{"compound": "NbTaC2 (100)", "space_group": "C2/m, no. 12", "system": "22.4 Å film", "method": "GGA-PBE", "E_surf [J m-2]": 1.5}
{"compound": "AlAgTe2", "space_group": "Pm, no. 6", "system": "nickel substitutional on silver (NiAg) (site 2 of 4), 1 in 8", "method": "GGA-PBEsol", "cell parameter a [Å]": 7.408, "unit-cell parameter b [Å]": 7.724, "c-axis length [Å]": 7.405, "average nearest-neighbor distance at the 5-coordinate dopant site [Å]": 2.480, "relative change in mean atomic volume [%]": -1.829}
{"compound": "NiRuHf2 (110)", "space_group": "P4/mmm, no. 123", "system": "4.5 Å film", "method": "MACE-MPA-0 (machine-learned potential)", "E_surf [J m-2]": 1.7}
{"compound": "GeSi2", "space_group": "Cm, no. 8", "system": "neutral lithium interstitial (Li_i), 36-atom cell", "method": "GGA-PBEsol", "theoretical largest gap near E_F [eV]": 0.404, "theoretical energy separation between the highest filled and lowest empty states [eV]": 0.000}
{"compound": "NiPdSi2 (010)", "space_group": "Pmc2_1, no. 26", "system": "17.8 Å film", "method": "AM05", "density of states within about 0.2 eV of the Fermi energy [states/eV per atom]": 0.416}
{"compound": "NiCoFe2B2 (110)", "space_group": "Fmm2, no. 42", "system": "3.5 Å film", "method": "LDA", "average nearest-neighbour interatomic distance [Å]": 1.950, "geometric slab thickness excluding atomic radii [Å]": 2.444, "shortest nearest-neighbor distance [Å]": 1.831}
{"compound": "Ti2O3", "space_group": "R-3c", "system": "(0001) surface, 6.9 Å film", "method": "GGA-PBE", "WF [eV]": 2.9, "measured": "Ti2O3 (R-3c): work function 3.9 eV (single crystal, (10-12) face, UHV cleaved)"}
{"compound": "MgCd2Zn3O6", "space_group": "C2", "system": "(100) surface, 5.1 Å film", "method": "r²SCAN", "conduction band minimum below the vacuum level [eV]": 4.0}
{"compound": "NbMo3S8", "space_group": "Pmm2", "system": "Bi substituting for Mo (site 1 of 3), 1 in 6", "method": "r²SCAN+D3(BJ)", "density of states within about 0.4 eV of the Fermi energy [states/eV per atom]": 0.350}
{"compound": "ScIn3Te4", "system": "(100) film, about 8 Å thick", "method": "rSCAN", "valence band maximum below the vacuum level [eV]": 5.2}
{"compound": "GaP", "system": "arsenic substitutional on phosphorus (AsP), 1 in 16", "method": "HSE06@PBE", "theoretical largest gap near E_F [eV]": 2.262, "theoretical energy separation between the highest filled and lowest empty states [eV]": 2.262, "measured": "undoped GaP (F-43m): band gap 2.26 eV (300 K)"}
{"compound": "AlB3P2Sb2", "space_group": "Cmm2, no. 35", "method": "r²SCAN", "density of states within about 0.4 eV of the Fermi energy [states/eV per atom]": 0.038}